When Ti2N (I41/amd) is measured, the volume is 12.58 Å³/atom (diffraction). At the BLYP level, Ti2N in R-3m, rhombohedral shows a mean atomic volume of 13.0 Å³ per atom.
At the DD-RSH-CAM level, ordered Mg0.5Hg0.5S in R-3m, rhombohedral shows a calculated band-gap energy of 2.93 eV.
At the N12 level, ordered Hf0.75Zr0.25Se2 in P-3m1, trigonal (pressurized to 4 GPa) shows a calculated band-gap energy of 0.00 eV.
According to PET-OMat-S (machine-learned potential), Al7Sr2Mg in P-4m2, tetragonal has an incompressibility of 49 GPa.
According to DFT-HSE06, WVP2 in P-3m1, trigonal (remark: without LO-TO splitting) has a highest optical phonon frequency at Γ of 469 cm-1.
According to DFT-PBEsol, ordered Sn0.2Ge0.8Se0.8Te0.2 in R3m, rhombohedral ((0001) biaxial strain, ε = +0.75%) has a mean atomic volume of 23.8 Å³ per atom.
At the HISS level, AgAuZrHf in P4mm, tetragonal shows a near-Fermi-level density of states (DOS, window half-width ≈ 0.2 eV) of 0.408 states/eV per atom and a Fermi-surface average of vF of 5.433 10⁵ m/s.
According to DFT-r2SCAN, Mo3Rh2Co in P-6m2 (at 4 GPa) has a net magnetic moment μ of 0.15 Bohr magnetons per atom.
According to DFT-PBEsol, Zn4BeSe4Te in Cm, monoclinic (remark: doubtful) has a static dielectric constant of 10.3.
At the DFT-PBEsol level, SnTiS4 in I-4, tetragonal (remark: doubtful) shows a ⟨ε∞⟩ of 7.330 and an orientationally averaged refractive index in the long-wavelength limit of 2.708.
According to DFT-PBEsol, Y2La2O4TeSe in Amm2, orthorhombic ((001) biaxial strain, ε = +1%) has an elastic strain energy of 2.253 meV per atom and an average in-plane stress (σxx + σyy)/2 (tensile > 0) of 1.835 GPa.
According to OFR2, Y3TaN4 in Cmmm has a formation enthalpy of -1.79 eV per atom.
At the OFR2 level, ordered Sc0.8Al0.2N in Immm, orthorhombic shows a calculated minimum direct band gap of 0.927 eV.
At the vdW-DF2 level, Zr3C2Si in P63/mmc, hexagonal shows a calculated band-gap energy of 0.00 eV.
According to SCAN, TlAuMg4 in I422, tetragonal has a formation enthalpy of -0.32 eV per atom.
According to DFT-r2SCAN, Cu3AgIr in Cm, monoclinic has a cell length a of 4.641 Å, a unit-cell edge length b of 2.680 Å, a c-axis length of 10.83 Å, a calculated density of 12.22 g cm⁻³, an average nearest-neighbor distance of 2.584 Å and a lattice parameter β (conventional cell) of 98.22 °.